Na3Sr3GaAs4 (P63mc): calculated and measured properties

Volume: calculated: r2SCAN 27.43 Å³/atom; r²SCAN+rVV10 27.05 Å³/atom | lab: 27.33 Å³/atom (diffraction)